| crystal | symmetry | system | functional | remark | result | measured |
|---|---|---|---|---|---|---|
| double perovskite MgLa₂IrO₆ | - | (010) face, 11.2 Å thick | r2SCAN+D3(BJ) | - | computed band gap 0.2 eV | - |
| manganese iron arsenide MnFeAs | F4̄3m, No. 216 | (110) face, 5.7 Å thick | PBEsol | doubtful | E_surf 1.9 J m-2 | - |
| intermetallic Zn₃Al | I4/mmm, No. 139 | neutral Zn vacancy (VZn) (site 1 of 2), in the zinc-rich limit, using a cell of 32 atoms | BEEF-vdW | doubtful: it includes the strain energy of another functional's geometry | formation energy E_f 0.2 eV | - |
| Ga₄B₃P₇ | Cm, No. 8 | neutral P vacancy (VP) (site 6 of 7), cell size N_atoms = 42 | PBEsol | doubtful: the moment doesn't fit the electron count, so bands are partly filled on this k-mesh | total spin moment ms of the cell 0.872 μB; highest spin magnetic moment among all atomic sites 0.239 μB | - |
| intermetallic Mg₂Sc₂Zr | - | thin (001)-oriented layer, ~11 Å thick, indexed on the ordered crystal's axes, outermost Mg replaced by Ag | r2SCAN | - | mean density of states in a window of roughly ±0.2 eV centred on EF 0.885 states/eV per atom | - |
| intermetallic CuAuSn | F4̄3m, No. 216 | - | r2SCAN+SOC | - | volume 19 Å³/atom | - |
| Sn₃Pb₅S₂Se₄Te₂ | I4/mmm, No. 139 | - | PET-MAD-S 1.6 (machine-learned potential) | - | volume 30 Å³/atom | - |
| Y2IrNi | Amm2 | (010) surface, 3.9 Å film | PBEsol | - | E_surf 1.4 J m-2 | - |
| intermetallic MgLaCoAl₂ | P4/mmm, No. 123 | Cu on the Co site (CuCo), on 1 of 8 sublattice sites | r2SCAN+rVV10 | - | mean density of states in a window of roughly ±0.4 eV centred on EF 0.399 states/eV per atom | - |
| titanium vanadium nitride Ti₄VN₄ | I4/m, No. 87 | (001) face, 6.3 Å thick | HSE06 | - | computed band gap 0.0 eV | - |
| vanadium cobalt gallium selenide V₃CoGaSe₈ | R3m, No. 160 | neutral Se vacancy (Vac_Se) (next to 1 Ga and 3 V), cell size N_atoms = 26 | PBEsol | - | mean density of states in a window of roughly ±0.4 eV centred on EF 0.493 states/eV per atom; spin polarization near the Fermi level -7.58 %; total spin moment ms of the cell 5.592 μB; highest spin magnetic moment among all atomic sites 1.311 μB | - |
| cadmium mercury selenide Cd₂HgSe₃ | R3, No. 146 | - | HSE06 | - | computed maximum gap around the Fermi energy 0.923 eV; computed HOMO-LUMO energy gap ΔEHL 0.923 eV | - |
| intermetallic Mn₆WFe | Amm2, No. 38 | - | PBEsol | doubtful | mean density of states in a window of roughly ±0.4 eV centred on EF 1.365 states/eV per atom; spin polarization near the Fermi level 10.52 %; highest spin magnetic moment among all atomic sites 2.047 μB | - |
| intermetallic NiIn₂ | Fm3̄m, No. 225 | - | PBEsol+DMFT | - | maximum dynamically screened moment of a d shell in the paramagnetic state 0.036 μB; max. instantaneous d moment 0.942 μB; QP mass enhancement 1.140 | - |
| ferroelectric LiNbO₃ | R3c, No. 161 | - | PBEsol | - | volume 11 Å³/atom | volume = 10.62 Å³/atom (293 K, diffraction) |
| Zr2Te | C2/m | (100) surface, 22.8 Å film | r2SCAN | - | electron work function 4.0 eV | - |